Computed values

Calculations on S$_{4}$Se$_{4}$Sn$_{3}$Zr [P3m1, no. 156] with PET-MAD-S 1.6+D3(BJ) (machine-learned potential) yield a bulk modulus B$_{0}$ of 38 GPa.

With PBEsol, we obtain for TaW2MoP4 [Cm] an a of 14.04 Å, a lattice constant b of 3.221 Å, a c of 5.603 Å, a theoretical density of 10.98 g/cc, an average nearest-neighbor distance of 2.447 Å and a conventional-cell β of 113.5 °.

With PET-OMat-S (machine-learned potential), we obtain for O$_{5}$TiW [Pm, no. 6] a minimum optical phonon frequency ω$_{min}$ at the Γ point (imaginary modes negative) of -362.1 cm^-1.

Calculations on TaSiC2 [P63mc] (+2.25% biaxial strain in the (0001) plane) with PBE yield a volume of 13 Å^3/atom.

With LAK, we obtain for Cd5Zn3S8 [Cm] a calculated direct gap E$_{g}$,dir of 2.063 eV.

With PET-OMat-S (machine-learned potential), we obtain for ordered SrHf$_{0.5}$Ti$_{0.5}$O$_{3}$ [P4/mmm, no. 123] (at 10 GPa) a volume of 13 Å^3/atom.

Calculations on LaLuAl2O6 [R3] (+1% biaxial strain in the (0001) plane, other dimensions held) with PBE yield an E$_{strain}$ of 2.871 meV atom⁻¹ and an average in-plane stress (σ$_{xx}$ + σ$_{yy}$)/2 (tensile > 0) of 4.561 GPa.

Calculations on Co$_{6}$Ge$_{6}$Hf [P6/mmm, no. 191] with PBEsol yield a volume of 13 Å^3/atom.

With vdW-DF-cx, we obtain for GePbSSe [R3m, no. 160] a bulk modulus B$_{0}$ of 58 GPa.

Calculations on a two-dimensional crystal of ordered SnS$_{0.5}$Se$_{1.5}$ with PBE yield a calculated direct gap E$_{g}$,dir of 0.934 eV.

With LDA, we obtain for O$_{6}$Pb$_{2}$SnZr [Pmm2, no. 25] (+3.6% biaxial strain in the (010) plane) a calculated E$_{gap}$ of 2.0 eV.

Calculations on HfZrNbN3 [P-3m1] with PBE yield a calculated E$_{gap}$ of 0.0 eV.

With revTPSS, we obtain for AlBP$_{2}$ [R3m, no. 160] a volume of 16 Å^3/atom.

With PBE+SOC, we obtain for SnTiC2 [R-3m] (at 6 GPa) a DOS near E$_{F}$ (about ±0.2 eV) of 0.196 states/eV per atom and an average electron speed at the Fermi level of 5.079 10⁵ m/s.

Calculations on CrNbS$_{4}$ [Cmmm, no. 65] (spins alternating (001) planes) with revPBE yield a DOS near E$_{F}$ (about ±0.4 eV) of 0.467 states/eV per atom, a highest spin magnetic moment among all atomic sites of 2.615 μB and a ΔE vs. ferromagnetic start of 25.08 meV per Cr atom.

Calculations on Co3NiSi8 [Pmmm] with PBEsol yield a longest Ni bond length in the first coordination shell of 2.335 Å.

Calculations on GeHf$_{2}$O$_{8}$Zr [R3m, no. 160] with PBE yield a volume of 11 Å^3/atom.

Calculations on rhombohedral Sb [R-3m] with PBEsol (remark: doubtful) yield a DOS near E$_{F}$ (about ±0.2 eV) of 0.073 states/eV per atom and an energy relative to the Pm-3m phase of -47.31 meV atom⁻¹.

With HSEsol, we obtain for ordered Sn$_{0.5}$Ge$_{0.5}$Se [R-3m, no. 166] (+1% biaxial strain in the (0001) plane, other dimensions held) (remark: doubtful: the step to a band edge, which was taken from another method's bands, may not hold here) a calculated E$_{gap}$ of 0.0 eV.

Calculations on Pt2Hg2O7 [Fd-3m] (+2% uniaxial strain along [001]) with PET-OMAD-S (machine-learned potential) yield an E$_{strain}$ of 2.764 meV atom⁻¹ and a tension-positive uniaxial stress of 3.751 GPa.

With PBEsol, we obtain for MgZn2O3 [Cm] (Cm order with 50% unlike pairs) a ΔH$_{f}$ of -1.9 eV/atom.

Calculations on NTi [F-43m, no. 216] with MEAM (force field) yield a volume of 9 Å^3/atom. As measured, NTi (Fm-3m) has a volume of 9.49 Å³/atom (diffraction).

Calculations on LuInGa2O6 [R3] with MACE-MPA-0 (machine-learned potential) yield a second-order elastic constant C$_{44}$ of 62.64 GPa, a Hill-averaged Poisson ratio of 0.309, a speed of sound (longitudinal, polycrystalline) of 5.678 km/s, a transverse wave speed c$_{T}$ in a polycrystalline solid of 2.984 km/s and a Debye temperature from elastic constants of 440.0 K.

With GFN1-xTB (tight binding), we obtain for wurtzite BN (+0.8% biaxial strain in the (11-20) plane) a volume of 6 Å^3/atom. In the lab, unstrained BN (F-43m) shows a volume of 5.91 Å³/atom (diffraction).